Simulation summary

According to PET-MAD-S 1.6+D3(BJ) (machine-learned potential), InBNP [P3m1, #156] (-2.4% biaxial strain in the (0001) plane) has a strain energy of 15.69 meV/atom and a mean in-plane stress (negative in compression) of -8.076 GPa.
According to PET-OMat-S (machine-learned potential), ordered CdSe₀.₅Te₀.₅ [R-3m, #166] has an enthalpy of formation of -0.37 eV per atom.
At the DFT (PBEsol) level, the cadmium zinc telluride Cd₂ZnTe₃ [I-4m2, #119] (-2% uniaxial strain along [001]) shows a min. optical phonon freq. at Γ (imag. as negative) of 29.88 cm⁻¹.
At the PET-OMAD-S (machine-learned potential) level, ScInN2 [C2/m] shows a bulk modulus of 181 GPa.
At the DFT (PBEsol) level, the sodium magnesium lead oxide Na₂MgPbO₄ [I-4m2, #119] (at 3 GPa) shows a Voigt–Reuss–Hill shear modulus of 69.47 GPa, an E_Hill of 171.0 GPa, an elastic constant C11 of 227.9 GPa, an elastic constant C12 of 55.78 GPa and an elastic constant C13 of 57.96 GPa.
At the PET-OMat-S (machine-learned potential) level, Y₄CdAs₄S [R3m, #160] shows a min. optical phonon freq. at Γ (imag. as negative) of 15.46 cm⁻¹.
According to DFT (LDA), Pb2FeTaO6 [P4/mmm] (remark: not the ground state) has a mean density of states in a window of roughly ±0.2 eV centred on EF of 0.308 states/eV per atom, a degree of spin polarisation around EF of -50.63 % and a largest atomic spin magnetic moment of 2.847 Bohr magnetons. In the lab, Pb2FeTaO6 (alloy, R3m) shows an ordered moment of 3.08 μB (for Fe, 10 K, neutron powder diffraction).
According to PBE+D3(BJ), ordered GaTe₀.₇₅Se₀.₂₅ [P3m1, #156] (+1% uniaxial strain along [0001]) has a cell volume per atom of 28.8 Å3/atom.
At the DFT (PBEsol) level, ordered Ga₀.₇₅Al₀.₂₅As [Pmm2, #25] (-1% biaxial strain in the (100) plane) shows an electron band mass of 0.05 m_0.
According to DFT (r2SCAN), ordered In₀.₂Ga₀.₄Al₀.₄As [Cm, #8] (+1% biaxial strain in the (001) plane) has a cell length a of 13.61 Å, a unit-cell edge length b of 4.109 Å, a lattice parameter c of 9.968 Å, a crystal density of 4.699 g/cc, an average nearest-neighbor distance ⟨dNN⟩ of 2.478 Å and a minimum distance from Ga to its nearest neighbors of 2.451 Å.
At the DFT (PBEsol) level, a freestanding sheet of MoSSe (-1.5% uniaxial strain in its plane, at right angles to a shortest lattice vector) (remark: doubtful) shows an ionization potential (IP) of 6.03 eV.
At the DFT (PBEsol) level, the vanadium tantalum molybdenum silicide V₂TaMoSi₄ [Pmm2, #25] shows a crystal density of 7.308 g/cc, an average nearest-neighbor distance ⟨dNN⟩ of 2.538 Å, a cell length a of 3.053 Å, a unit-cell edge length b of 7.774 Å, a lattice parameter c of 4.701 Å and a mean bond length between the V site and its 12 nearest neighbours of 2.721 Å.
According to DFT (PBEsol), Se (selenium) [Pmma, #51] has a cell volume per atom of 22.1 Å3/atom. Measurements on Se (P21/c) find a volume of 29.81 Å³/atom (299 K, diffraction).
At the DFT (r2SCAN) level, ordered Ba₀.₅Sr₀.₅Hf₀.₅Zr₀.₅O₃ [P2/m, #10] (at 6 GPa) shows a calculated minimum direct energy gap of 4.112 eV.
According to rigid-ion Morse (force field), ordered Mg₀.₅Zn₀.₅O [P3m1, #156] has a Voigt–Reuss–Hill shear modulus of 34.36 GPa, an E_Hill of 94.92 GPa, a ΔE relative to Cm of 0.61 meV/atom, an isotropic Poisson ratio (VRH) of 0.382, a speed of sound (longitudinal, polycrystalline) of 6.484 km s⁻¹ and an aggregate shear-wave velocity VS of 2.838 km s⁻¹.
At the DFT (LDA) level, TiSiC₂ [P3m1, #156] shows a hole effective mass (harmonic mean over directions) of 0.710 m_0.